crystal & symmetry & case & functional & remark & result & experiment \\
\hline
3R-NbS$_2$ & - & at 4 GPa & vdW-DF-cx & - & cell volume per atom 17.7 Å³ per atom & - \\
elpasolite Cs$_2$KGaF$_6$ & - & +1% uniaxial strain along [001] & HSE06+BSE & - & lowest direct exciton binding energy 1.811 eV; energy of the lowest optically active exciton 7.119 eV; n at 589 nm including e–h interaction 1.550 & - \\
Au & Fm-3m & +0.75% biaxial strain in the (111) plane & EAM (force field) & - & cell volume per atom 17.1 Å³ per atom & unstrained Au (Fm-3m): volume = 16.96 Å³/atom (diffraction) \\
UAu$_2$Ge$_2$ & #139 & - & PBEsol & not the ground state & cell volume per atom 19.1 Å³ per atom & - \\
C$_{24}$H$_{28}$N$_2$O$_4$ & #15 & at 2 GPa & SCAN0 & - & theoretical smallest direct gap 2.990 eV & - \\
Y$_6$Rh$_2$Al$_5$InGe$_4$ & #38 & - & r²SCAN & - & unit-cell parameter a 8.489 Å; lattice parameter b 12.06 Å; lattice parameter c 7.042 Å; D$_{calc}$ 5.896 g/cc; mean nearest-neighbour distance 2.749 Å & - \\
Ni3AgSn2Sb & Cm & +1.5% biaxial strain in the (100) plane & HISS & - & theoretical energy gap 0.00 eV & - \\
Al$_4$Ni$_3$Ag & #115 & - & SCAN+rVV10 & - & density of states N(E) averaged over approximately E$_F$ ± 0.2 eV 0.331 states/eV per atom & - \\